[HSE06+D3(BJ)] GeS (germanium monosulfide) in Imma, external pressure of 1.5 GPa: computed band gap = 0.82 eV [observed: GeS (orthorhombic layered, Pnma) at ambient pressure: band gap 1.69 eV (80 K, optical absorption)]
[SCAN] LaSn2TaO6 in Fm-3m: hole mass (harmonic mean over directions) = 0.472 m_e, median energy of the optical transitions = 4.681 eV